Calculated properties

crystal, symmetry, case, functional, remark, result, observed
monoclinic Ba2LaO6Ta, #14, +2.4% isotropic strain within the (010) plane, mBEEF, -, calculated minimum direct energy gap 4.115 eV, -
monoclinic O2Si, #14, -, DD-RSH-CAM, -, calculated minimum direct energy gap 11.03 eV, "O2Si (P42/mnm): optical gap = 8.75 eV (single crystal, 290 K, optical absorption threshold)"
rhombohedral At2Sn, #166, in the PbAt2 lattice, DD-r²SCANH, -, calculated minimum direct energy gap 1.934 eV, -
orthorhombic Cl8OPSb, #62, at 1 GPa, HSE06+D3(BJ), -, calculated minimum direct energy gap 3.375 eV, -
C22H12S4, P-1, at 4 GPa, HSE06+D3, -, calculated minimum direct energy gap 2.140 eV, -
trigonal RhC6N6H3, #162, in the CoC6N6H3 lattice, DFT-HSE06, -, calculated minimum direct energy gap 7.498 eV, -
trigonal BiCl6MgRb, #149, at 3 GPa, DFT-HSE06, -, calculated minimum direct energy gap 4.984 eV; median of the optical transition energies 10.28 eV, -
tetragonal Cd4PbSe5, #82, -, TPSSh, -, calculated minimum direct energy gap 2.398 eV, -
Li2BaSiO4, I-42m, +2% biaxial strain in the (100) plane, DFT-HSE06, -, calculated minimum direct energy gap 6.337 eV; median of the optical transition energies 12.55 eV, -
orthorhombic Al3As3Ga4N4, #44, -, TASK, doubtful: the gap is so narrow that the bands may be crossed or inverted, calculated minimum direct energy gap 0.146 eV, -
AlClO, -, free-standing 2D crystal, DFT (LDA), -, calculated minimum direct energy gap 6.226 eV, -
monoclinic Ag2As2CuFr3, #12, -, DFT-HSE06, -, calculated minimum direct energy gap 1.949 eV; hole effective mass (harmonic mean over directions) 0.938 mₑ, -
trigonal ordered ZnS0.5Se0.5, #156, -, PBEsol+SOC, -, calculated minimum direct energy gap 1.344 eV, -
SbOCl, P4/nmm, -, sX-LDA, -, calculated minimum direct energy gap 3.268 eV, -
tetragonal NbSe4Y, #88, at 4 GPa, DFT-HSE06, -, calculated minimum direct energy gap 1.059 eV, -
orthorhombic F6NO2V, #65, at 1 GPa, rev-vdW-DF2, -, calculated minimum direct energy gap 3.040 eV, -
tetragonal Cl8KNaTl2, #82, -, DD-r²SCANH, -, calculated minimum direct energy gap 4.885 eV, -
W3MoS7Te, P3m1, -, GFN1-xTB (tight binding), doubtful: it relaxed to a cell whose proportions differ from the given one's by over 8%, calculated minimum direct energy gap 1.347 eV, -
orthorhombic BaPdS2, #63, -1% isotropic strain within the (001) plane, DFT-HSE06, -, calculated minimum direct energy gap 1.583 eV; strain energy per atom 1.260 meV per atom; avg. in-plane stress (+ = tension) -1.142 GPa, -
trigonal Al3Ge2O14Sr3Ta, #150, -, DFT-HSE06, -, calculated minimum direct energy gap 5.957 eV, -
cubic H6Rb2Si, #225, -2% isotropic strain within the (111) plane, DFT-HSE06, -, calculated minimum direct energy gap 3.632 eV; hole effective mass (harmonic mean over directions) 1.396 mₑ; strain energy per atom 1.548 meV per atom; avg. in-plane stress (+ = tension) -0.751 GPa, -
tetragonal perovskite BaO3Ti, -, "uniaxial [110] strain of +2.4%, laterally clamped", DFT (LDA), -, calculated minimum direct energy gap 1.973 eV, "unstrained BaO3Ti (tetragonal, P4mm): smallest direct gap = 3.13 eV (single crystal, 298 K, from k^2 extrapolation, optical absorption edge)"
ZnO2, Pa-3, -1.5% uniaxial strain along [111], DFT-HSE06, -, calculated minimum direct energy gap 4.600 eV; strain energy per atom 1.439 meV per atom; longitudinal stress in uniaxial tension (+) or compression (−) -2.805 GPa, -
trigonal CSi, #156, uniaxially strained by +1% along [1-100], DFT-HSE06, -, calculated minimum direct energy gap 3.854 eV; median of the optical transition energies 8.839 eV; strain energy per atom 1.557 meV per atom; longitudinal stress in uniaxial tension (+) or compression (−) 4.945 GPa, "unstrained CSi (3C, F-43m): smallest direct gap = 5.8 eV (X5v-X1c critical point transition, assigned with band calculation, reflectivity)"